MACE-MPA-0+D3(BJ) (machine-learned potential) predicts that hexagonal ScN in P6_3/mmc has an E_form of -1.99 eV atom⁻¹. In the lab, ScN (Fm-3m) shows a formation enthalpy of -67.5 kcal/mol, or -1.46 eV/atom. SCAN predicts that hexagonal WMoTe4 in P-6m2 (+3% biaxial strain parallel to (0001), zero out-of-plane strain) has a computed minimum direct energy gap of 0.783 eV. PBE0@PBE predicts that trigonal CdHgZnS3 in P3m1 ((0001) biaxial strain, ε = -2%) has a computed minimum direct energy gap of 2.054 eV. DFT (PBEsol) predicts that trigonal Ti3Ta3Al2C4 in P-3m1 has a unit-cell edge length a of 3.077 angstrom, a lattice constant c of 18.61 angstrom, a calculated density of 8.579 g/cm³, a mean NN distance of 2.245 angstrom, a shortest Ta nearest-neighbour distance of 2.136 angstrom and a longest Ta bond length in the first coordination shell of 2.219 angstrom. PW91 predicts that cubic NaTaO3 in Pm-3m has an atomic volume of 12.5 A^3/atom. As measured, NaTaO3 (Pm-3m) has a volume of 12.15 Å³/atom (diffraction). HSE06@PBE gives monoclinic Mg2CdZn3O6 in Cm ((001) biaxial strain, ε = +1%) a computed minimum direct energy gap of 2.536 eV. DFT-LDA gives rhombohedral HfTi2V2N5 in R-3m (remark: doubtful: it includes the strain energy of another functional's geometry) an E_form of -2.05 eV atom⁻¹. DFT (PBEsol) predicts that trigonal VTaMoC3 in P3m1 has a Fermi-level density of states of 0.517 states/eV per atom. EAM (force field) gives orthorhombic Fe2PtNi5 in Pmmm ((100) biaxial strain, ε = -2.4%) an atomic volume of 11.1 A^3/atom. r2SCAN meta-GGA gives ZnGeSi2N4 in I-4 (at 8 GPa) an atomic volume of 10.8 A^3/atom. DFT (PBEsol) predicts that Pb2RuTaO6 in P4/mmm (-1% uniaxial strain along [001]) has an average transverse strain of 0.210 %. GFN1-xTB (tight binding) gives hexagonal GeSi2C3 in P6_3mc an electron effective mass m* of 0.62 mₑ. DFT (PBEsol) predicts that LiBaGaP2 in I-4m2 (+2% uniaxial strain along [001]) has a hole effective mass m_h* harmonically averaged over directions of 0.226 mₑ, an E_strain of 2.084 meV atom⁻¹ and a uniaxial stress σ (positive in tension) of 1.682 GPa. PET-MAD-S 1.6 (machine-learned potential) gives an ultrathin sheet of Bi2Se3 (both in-plane lattice constants changed by +3%) an E_strain of 11.75 meV atom⁻¹ and a mean normal membrane stress (tension positive) of 1.962 N/m. DFT (PBE) predicts that alpha-GaN has an elastic modulus C33 of 356.9 GPa, an elastic modulus C44 of 89.30 GPa, a polycrystalline Poisson's ratio ν (Hill average) of 0.248, an estimated Vickers hardness (empirical correlation) of 15.73 GPa, an aggregate compressional wave velocity V_P of 7.256 km/s and a transverse wave speed c_T in a polycrystalline solid of 4.197 km/s. Experiment gives it a C33 of 398 GPa (wurtzite, single crystal, bulk), a C44 of 105 GPa (wurtzite, single crystal, bulk), a Poisson's ratio of 0.183 (298 K), a Knoop hardness of 10.8 GPa (wurtzite, 300 K), a longitudinal speed of sound of 7.799 km/s (single crystal, average of measured single-crystal elastic constants) and a transverse speed of sound of 4.444 km/s (single crystal, average of measured single-crystal elastic constants). r2SCAN meta-GGA gives orthorhombic PtNiGe2 in Pmc2_1 (-1.2% uniaxial strain parallel to [010]) a density of states within about 0.2 eV of the Fermi energy of 0.249 states/eV per atom.